Simulation summary

r2SCAN gives hexagonal As1 Ge1 Hf4 N2 (P-6m2, hexagonal) an e-ph resistivity at room temperature (I ∥ ab) of 21.74 uOhm cm, a phonon-limited resistivity along the c axis at room temperature of 40.86 uOhm cm, a λ of 0.489 and a conduction-electron mean free path at room temperature of 7.555 nm. PET-OMAD-S (machine-learned potential) predicts that Be4Zn2S3Se3 (P3m1) has an incompressibility of 78 GPa. PET-OMat-S (machine-learned potential) predicts that cubic V-Rh-Ga compound V6RhGa (Pm-3, cubic) has a volume of 14 Å³/atom. PET-OMat-S (machine-learned potential) predicts that monoclinic Co2 P2 S1 Se1 (P21, monoclinic) has an E_form of -0.5 eV/atom. vdW-DF3-opt1 predicts that rhombohedral H1 N1 Zn2 (R-3m, rhombohedral) has an E_form of 0.3 eV/atom. rVV10 gives monoclinic N2 O2 S2 Se1 (C2/c, monoclinic) a lowest ω_opt(Γ) (< 0 if imaginary) of 40.36 cm^-1. CAM-B3LYP predicts that tetragonal cadmium mercury zinc selenide (CdHg2Zn2Se5) (I-4m2, tetragonal) (+1% biaxial strain in the (001) plane) has a computed min. direct gap of 3.216 eV, a strain-induced change in total energy of 1.057 meV atom⁻¹ and a mean in-plane stress σ∥ (positive = tensile) of 0.620 GPa. MACE-MPA-0 (machine-learned potential) gives shcherbinaite (V2O5) (+4.5% uniaxial strain along [010]) (remark: doubtful: it relaxed to a cell whose proportions differ from the given one's by over 8%) a volume of 14 Å³/atom. Measurements on unstrained V2O5 (Pmmn) find a volume of 12.91 Å³/atom (diffraction).